Computed values

| Compound | Space group | Theory | Volume per atom [A^3/atom] | lab value |
|---|---|---|---|---|
| Pd4SbAs | Cmc21 | r2SCAN | 16.6 | - |
| monoclinic IrP4 | P21/c | r2SCAN | 15.6 | - |
| orthorhombic Sm3Bi7 | Immm | r2SCAN+rVV10 | 31.0 | - |
| tetragonal Hf2Ni2Sn | P42/mnm | r2SCAN | 16.6 | - |
| triclinic Li6Pu2O7 | P-1 | r2SCAN | 12.2 | - |
| orthorhombic CsClF2 | Pnnm | r2SCAN | 26.4 | - |
| C10H17IO5 | P21 | r2SCAN+rVV10 | 9.2 | - |
| tetragonal Sc2Ru5AlSi2 | P4/mbm | r2SCAN | 14.8 | - |
| monoclinic Cs2BaCu2H6 | C2/m | r2SCAN | 20.9 | - |
| triclinic Mg2MnAsO6 | P1 | r2SCAN+U | 9.8 | - |
| monoclinic Tl2MgUTe4 | P2/m | r2SCAN+rVV10 | 33.2 | - |
| tetragonal Ti2VGa2 | P4/mbm | r2SCAN | 15.9 | - |
| Sr3MgAg3 | C2/m | r2SCAN | 30.4 | - |
| orthorhombic Ca2MnTcN4 | Pmmn | r2SCAN | 14.0 | - |
| Pu2HfH6 | Immm | r2SCAN | 11.1 | - |
| hexagonal AuNbS2 | P-6m2 | r2SCAN | 18.8 | - |
| Sr2Pd6GeBi | C2/m | r2SCAN | 22.3 | - |
| monoclinic Cr4Zr3NbF24 | Pm | r2SCAN+U | 17.1 | - |
| HfVCo | Amm2 | r2SCAN | 14.8 | - |
| monoclinic BaPt2Al2 | P21/c | r2SCAN | 22.9 | - |
| rhombohedral BaMg2Pd2Ga2 | R-3m | r2SCAN | 21.6 | - |
| orthorhombic Ba2Ge5N8 | Pmn21 | r2SCAN | 14.5 | - |
| orthorhombic Nb3Cl7 | Cmce | r2SCAN | 23.8 | volume = 22.77 Å³/atom (diffraction) |
| monoclinic Hf2Ni2InSb | Pm | r2SCAN | 18.7 | - |
| rhombohedral SrAl2As2 | R-3m | r2SCAN+rVV10 | 24.6 | - |
| weberite-type Ca2Sb2O7 | - | r2SCAN | 12.7 | Ca2Sb2O7 (Fd-3m): volume = 12.27 Å³/atom (diffraction) |
| LuNi2Si2 | I4/mmm | r2SCAN | 14.2 | - |
| orthorhombic RbSrSnSe3 | Cmcm | r2SCAN+rVV10 | 34.1 | - |
| Ba2Pd4ZnGa3 | P-4m2 | r2SCAN | 21.2 | - |
| tetragonal CaCoPtGe2 | I-4m2 | r2SCAN | 17.7 | - |
| orthorhombic MoRu6Al5 | Cmmm | r2SCAN | 13.5 | - |
| monoclinic La2Ir2In | C2/c | r2SCAN | 23.9 | - |